DFT results

Within PBEsol, a sheet of PtSnSe4 is found to have an ionisation energy of 5.44 eV.
Within PBE, TiSiC2 [P63mc] (-2% isotropic strain within the (0001) plane) is found to have an average volume per atom of 11.6 Å³ per atom.
Within vdW-DF-C09, marcasite-type RuSb2 [Pnnm] (+2.4% biaxial strain in the (001) plane, other dimensions held) is found to have an E_strained − E_unstrained of 26.16 meV atom⁻¹ and a half-trace of the in-plane stress tensor (compression negative) of 7.532 GPa.
Within PET-OMat-S (machine-learned potential), LiK3O2 [Pn-3m] is found to have an average volume per atom of 20.0 Å³ per atom.
SmFeAl [Amm2] was studied in PBE, where its E_form equals -0.23 eV atom⁻¹.
Experiment gives HgMn (Pm-3m) a volume of 18.21 Å³/atom (diffraction). Within PET-OMat-S (machine-learned potential), B2 HgMn is found to have an average volume per atom of 18.5 Å³ per atom.
SnSi5Ge6 [P-4m2] (+2.25% [110]/[001] shear strain) was studied in PBEsol, where its E_strained − E_unstrained equals 2.131 meV atom⁻¹ and its stress in shear equals 1.345 GPa.
Within PBEsol, RuPd2NiSi4 [Pm] (-2.4% uniaxial strain along [100]) is found to have a longest Ni bond length in the first coordination shell of 2.417 Å and a mean ε_trans of 1.027 %.
Within LDA, Mn2AsP2 [P63/mmc] (in the Mn2SbP2 lattice) is found to have a DOS within ~0.2 eV of EF of 0.681 states/eV per atom, a spin polarization near the Fermi level of -33.10 % and a maximum local spin moment of 2.589 μ_B.
Within RPBE, AgLiF2 [R-3m] (-2% axial strain in the [1-100] direction) (remark: doubtful) is found to have a hole effective mass mh* harmonically averaged over directions of 1.354 m_e.
Heusler Co2MnSi [Fm-3m] was studied in PBEsol, where its K0 equals 246 GPa.
Within PBE, HfSi5N8 [I-4] is found to have a lowest zone-centre optic mode frequency (negative when imaginary) of 73.73 1/cm and a one-third of the trace of the high-frequency dielectric tensor of 5.284.
Within r2SCAN, CPb3 [Pm] is found to have a computed band-gap energy of 0.00 eV.
Si2Ni [Fm-3m] was studied in revPBE, where its DOS within ~0.2 eV of EF equals 0.310 states/eV per atom and its mean Fermi velocity ⟨vF⟩ equals 6.982 10⁵ m/s.
GaAlB2N4 [Cm] (-2.4% biaxial strain in the (001) plane) was studied in PBEsol, where its longest N bond length in the first coordination shell equals 1.836 Å and its εzz (z normal to the (001) plane) equals 1.253 %.
TaW3S7Se [P3m1] was studied in PBE+D3(BJ), where its ρ equals 7.970 g/cc, its avg. NN distance rNN equals 2.433 Å, its length of lattice vector a equals 3.206 Å, its lattice constant c equals 24.24 Å and its average distance from the Ta site to its 6 nearest neighbors equals 2.447 Å.
Within SevenNet-0 (machine-learned potential), GeSnO4 [Cmmm] is found to have an E_form of -1.64 eV atom⁻¹.
Within MACE-MPA-0 (machine-learned potential), Al3InO6 [R3] (+0.75% isotropic strain within the (10-10) plane) is found to have an E_strained − E_unstrained of 1.299 meV atom⁻¹ and a half-trace of the in-plane stress tensor (compression negative) of 2.789 GPa.
MoMnGe2 [P21] was studied in PBE, where its net magnetic moment μ equals 0.62 μ_B/atom.
PtHfS4 [P2/m] was studied in vdW-DF-C09, where its E_form equals -1.14 eV atom⁻¹.
AlGaTlP3 [Imm2] was studied in MACE-MPA-0 (machine-learned potential), where its K0 equals 80 GPa.
MoW2 [P-3m1] was studied in r2SCAN (remark: without LO-TO splitting), where its ω_max(Γ) equals 232 1/cm.
Cs5SeCl3 [P-62m] was studied in LDA (remark: doubtful), where its hole effective mass mh* harmonically averaged over directions equals 3.095 m_e.
alpha-CdSO4 [Pmn21] (+3% biaxial strain in the (001) plane) was studied in r2SCAN, where its lowest zone-centre optic mode frequency (negative when imaginary) equals 59.59 1/cm.
Within PBE, MoTiAu2O6 [P4/mmm] is found to have an elastic tensor component C44 of 28.36 GPa, a Poisson's ratio (Hill) of 0.378, a polycrystalline longitudinal sound velocity of 5.298 km/s, a transverse sound velocity vt of the polycrystalline aggregate of 2.348 km/s and a θD^el of 343.5 K.
NbTaY2O8 [C2] (-0.75% axial strain in the [001] direction) was studied in PBEsol, where its length of lattice vector a equals 6.945 Å, its unit-cell edge length b equals 10.93 Å, its lattice constant c equals 5.009 Å, its ρ equals 6.661 g/cc, its avg. NN distance rNN equals 1.956 Å and its minimum first-shell distance around O equals 1.850 Å.
Within LDA, Cd3Se2Te [P3m1] (+2% isotropic strain within the (0001) plane) (remark: doubtful: the gap is so narrow that the bands may be crossed or inverted) is found to have a computed direct band gap of 0.085 eV.
KMgSb [P4/nmm] was studied in PBEsol+D3(BJ), where its average electron effective mass equals 0.25 m_e.
Within RPBE, PbSiCTe [R3m] (pressurized to 2 GPa) is found to have a computed band-gap energy of 0.23 eV.
Zr2LaNaO6 [Cm] was studied in LDA, where its E_form equals -3.47 eV atom⁻¹.
Within PBE, Sn3SiGe4 [Amm2] (-0.8% axial strain in the [001] direction) is found to have an average volume per atom of 28.0 Å³ per atom.
Within PBE, GeSi5 [P3m1] (pressurized to 1 GPa) is found to have an average volume per atom of 20.7 Å³ per atom.